DFT results

With PBE0, we obtain for α-Li2O (uniaxial strain ∥ [110]: +2.4%) a theoretical bandgap energy of 7.3 eV. In the lab, unstrained Li2O (Fm-3m) shows a band gap of 8.0 eV.
With DFT (LDA), we obtain for AsBi3P2 in Cm a theoretical bandgap energy of 0.0 eV.
Calculations on PtAu2Cu4 in I4/mmm with DFT-PBEsol yield a theoretical bandgap energy of 0.0 eV.
Calculations on AuRbCsP in Ama2 with DFT-r2SCAN yield a theoretical bandgap energy of 1.2 eV.
Calculations on MgSiO3 in R32 (at 2 GPa) with DD-RSH-CAM yield a theoretical bandgap energy of 9.4 eV. In the lab, MgSiO3 (enstatite, Pbca) at ambient pressure shows a band gap of 8.8 eV (300 K, normal-incidence specular reflectance).
With DD-RSH-CAM, we obtain for VNbNiO6 in P1 a theoretical bandgap energy of 4.0 eV.
With optPBE-vdW, we obtain for PtSnZrSe6 in Cm a theoretical bandgap energy of 0.7 eV.
With r2SCAN+D3(BJ), we obtain for irarsite (IrAsS) in P2_13 a theoretical bandgap energy of 1.9 eV.
Calculations on PbZnF6 in R-3 with GW (G₀W₀@HSE06) yield a theoretical bandgap energy of 4.2 eV.
With HISS, we obtain for AuAgBa2Sb2 in Pc (uniaxial strain ∥ [100]: +1%) a theoretical bandgap energy of 0.5 eV.
With DFT-r2SCAN, we obtain for In4Cu2SbPSe4 in C222 (at the lattice parameters of Cu2In4SbPTe4) a theoretical bandgap energy of 0.0 eV.
With optB86b-vdW, we obtain for cubic TaC (biaxial ε_∥ = -1.6%, (110) plane) a theoretical bandgap energy of 0.0 eV.
With r2SCAN+D3(BJ), we obtain for 1T-PtS2 in P-3m1 (shear strain of +2.25% between the [1-100] and [0001] directions) a theoretical bandgap energy of 0.7 eV. Experiment gives unstrained PtS2 (P-3m1) a band gap of 0.7 eV (powder, quoted from Hulliger).
Calculations on Pd2BaP2 in P4/mmm with DFT (LDA) yield a theoretical bandgap energy of 0.0 eV.
With DFT-HSE06, we obtain for Ag2Ir2Ca3BaN2 in Fmmm a theoretical bandgap energy of 0.0 eV.
Calculations on Ta2Sr4O9 in P6_3/m (at the lattice parameters of Ca4Ta2O9) with SG4 yield a theoretical bandgap energy of 4.5 eV. When unstrained Ta2Sr4O9 (cubic) is measured, the band gap is 4.81 eV (powder).
Calculations on Mo6Ta in R-3m with HSE12s yield a theoretical bandgap energy of 0.0 eV.
With SCAN, we obtain for RuWHfC in P-6m2 a theoretical bandgap energy of 0.0 eV.
With DFT-HSE06, we obtain for B5N3PAs in Imm2 a theoretical bandgap energy of 1.2 eV.
With DFT-HSE06, we obtain for Mo2N in R-3m (at 4 GPa) a theoretical bandgap energy of 0.0 eV. As measured, Mo2N (phase not stated) at ambient pressure has a band gap of 0 eV (a metal, no gap).
With HSE12, we obtain for InAgPtSc in F-43m a theoretical bandgap energy of 0.0 eV.
Calculations on AuSrSb in P-6m2 with HISS yield a theoretical bandgap energy of 0.0 eV.
With PBE0, we obtain for 1T-HfSe2 in P-3m1 (+3% shear strain between [1-100] and [0001]) a theoretical bandgap energy of 1.8 eV. As measured, unstrained HfSe2 (P-3m1) has a band gap of 1.1 eV.
With r2SCAN+D3(BJ), we obtain for 1T-NbSe2 in P-3m1 (at 2 GPa) a theoretical bandgap energy of 0.0 eV. When NbSe2 (P63/mmc) at ambient pressure is measured, the band gap is 0 eV (a metal, no gap).
Calculations on MgV2F6 in C2/m with rVV10 (remark: not the ground state) yield a theoretical bandgap energy of 1.0 eV.
With DFT-HSE06, we obtain for GaAlMg2As2O2 in Pc a theoretical bandgap energy of 1.9 eV.
Calculations on Cu4CaP2 in R-3m (biaxial ε_∥ = +1%, (0001) plane) with MS-B86bl yield a theoretical bandgap energy of 0.0 eV.
Calculations on AlRu in P2_13 with vdW-DF3-opt1 yield a theoretical bandgap energy of 0.0 eV. Experiment gives AlRu (Pm-3m) a band gap of 0 eV (metallic, no gap).
Calculations on ordered Mg0.4Cd0.6Te in I-4m2 (uniaxial strain ∥ [100]: +0.8%) with WC yield a theoretical bandgap energy of 1.3 eV. Experiment gives Mg0.4Cd0.6Te (alloy, F-43m) a band gap of 2.35 eV (film, 5 K).
Calculations on Zr6HfAl in P-6m2 with optB88-vdW yield a theoretical bandgap energy of 0.0 eV.
With DFT-HSE06, we obtain for TiCdK2O4 in I-4 a theoretical bandgap energy of 4.5 eV.
With rVV10, we obtain for Zr3SSe5 in P3m1 (biaxial ε_∥ = +2%, (0001) plane) a theoretical bandgap energy of 0.4 eV.